DFT results

SrCa2Po3 in Immm
functional: DFT-HSE06
calculated smallest direct gap: 2.40 eV
calculated fundamental gap including spin–orbit effects: 1.25 eV
calculated minimum direct band gap with spin-orbit coupling: 1.57 eV

BaTa2O6 in Pbam
functional: GW (G₀W₀@r2SCAN)
calculated smallest direct gap: 5.54 eV
Z(VBM): 0.76
Z_CBM: 0.81
calculated fundamental gap including spin–orbit effects: 4.86 eV
calculated minimum direct band gap with spin-orbit coupling: 5.51 eV
observed: BaTa2O6 (orthorhombic): band gap = 4.1 eV; BaTa2O6 (tetragonal, P4/mbm): band gap = 3.8 eV

RbBeTiTe3 in P21/m
functional: DFT-HSE06
calculated smallest direct gap: 0.81 eV

CuGe12Si16P3 in P1
functional: DFT-HSE06
calculated smallest direct gap: 0.80 eV
calculated fundamental gap including spin–orbit effects: 0.58 eV

Cs2NaBiCl6 in R-3
functional: r2SCAN+rVV10
calculated smallest direct gap: 4.33 eV
calculated fundamental gap including spin–orbit effects: 3.21 eV
observed: Cs2NaBiCl6 (Fm-3m): optical gap = 3.1 eV (powder, diffuse reflectance)

SrBeUN3 in P2_1/m
functional: DFT-HSE06
calculated smallest direct gap: 2.76 eV

NiSeO2 in C2
functional: DFT-HSE06
calculated smallest direct gap: 2.42 eV

V3O5 in P2/c
functional: DFT-HSE06
calculated smallest direct gap: 1.80 eV
observed: optical gap = 0.62 eV (monoclinic, low-temperature, below the 430 K transition, optical data)

Ti2GeO6 in P4_2/mnm
functional: DFT-HSE06
calculated smallest direct gap: 2.98 eV
calculated fundamental gap including spin–orbit effects: 2.98 eV

Rb3PrAc2Se6 in C2/m
functional: r2SCAN+rVV10
remark: 4f levels left out
calculated smallest direct gap: 2.68 eV

BaGa2SiO6 in C2/c
functional: DFT-r2SCAN
calculated smallest direct gap: 3.69 eV

C12H16CaK2N12O16 in C2/m
functional: DFT-HSE06
calculated smallest direct gap: 6.26 eV
calculated fundamental gap including spin–orbit effects: 6.19 eV

(C8H12N2)(C2H2O4) in P-1
functional: DFT-HSE06
calculated smallest direct gap: 4.28 eV
calculated fundamental gap including spin–orbit effects: 4.28 eV

Pd(NH3)2(NO2)2 in P-1
functional: DFT-HSE06
calculated smallest direct gap: 4.09 eV
calculated fundamental gap including spin–orbit effects: 3.75 eV

Li3SbS4 in Pmn2_1
functional: DFT-HSE06
calculated smallest direct gap: 3.42 eV
calculated fundamental gap including spin–orbit effects: 3.34 eV
calculated minimum direct band gap with spin-orbit coupling: 3.40 eV

Ac2NI2Cl in Ibam
functional: DFT-HSE06
calculated smallest direct gap: 3.61 eV
calculated fundamental gap including spin–orbit effects: 3.42 eV
calculated minimum direct band gap with spin-orbit coupling: 3.42 eV

RbNa3(O2)4 in I4/mmm
functional: DFT-HSE06
calculated smallest direct gap: 1.20 eV

AgAuO2 in I4_122
functional: DFT-HSE06
calculated smallest direct gap: 0.96 eV
calculated fundamental gap including spin–orbit effects: 0.50 eV
calculated minimum direct band gap with spin-orbit coupling: 0.92 eV

MoIBr3 in C2/m
functional: DFT-HSE06
calculated smallest direct gap: 0.70 eV

Na2Mn3Cl8 in C2/m
functional: DFT-HSE06
calculated smallest direct gap: 5.14 eV

Sr2InPuO6 in P2_1/c
functional: DFT-HSE06
calculated smallest direct gap: 2.93 eV

Sr3AgSbO6 in R-3c
functional: DFT-HSE06
calculated smallest direct gap: 3.79 eV
calculated fundamental gap including spin–orbit effects: 3.47 eV
calculated minimum direct band gap with spin-orbit coupling: 3.74 eV

ordered BaI0.5Cl1.5 in P-4m2
functional: r2SCAN+rVV10
calculated smallest direct gap: 4.72 eV
calculated fundamental gap including spin–orbit effects: 4.54 eV

Ag2Si2O5 in Pbcn
functional: DFT-HSE06
calculated smallest direct gap: 3.18 eV
calculated fundamental gap including spin–orbit effects: 2.83 eV

Ca3MnO4 in Pmmm
functional: DFT-HSE06
calculated smallest direct gap: 4.43 eV

RbSrUCl6 in P-31c
functional: r2SCAN+U
calculated smallest direct gap: 2.59 eV
calculated fundamental gap including spin–orbit effects: 2.36 eV

RbTl2PuI6 in R3
functional: DFT-HSE06
calculated smallest direct gap: 2.56 eV

Sr2CePuO6 in P2_1/c
functional: DFT-HSE06
calculated smallest direct gap: 3.07 eV

C17H12BrF5N2 in P1
functional: r2SCAN+rVV10
calculated smallest direct gap: 3.75 eV

tetragonal SrHfO3
functional: GW (G₀W₀@r2SCAN)
calculated smallest direct gap: 6.47 eV
Z(VBM): 0.77
Z_CBM: 0.83
calculated fundamental gap including spin–orbit effects: 6.30 eV
calculated minimum direct band gap with spin-orbit coupling: 6.33 eV
observed: SrHfO3 (Pnma): band gap = 6.1 eV (film, spectroscopic ellipsometry); SrHfO3 (cubic perovskite, Pm-3m): band gap = 6.1 eV

C14H4Cl2N2O6 in P21/c
functional: DFT-HSE06
calculated smallest direct gap: 3.19 eV
calculated fundamental gap including spin–orbit effects: 3.16 eV

NaFeUN3 in P21/m
functional: DFT-HSE06
calculated smallest direct gap: 2.36 eV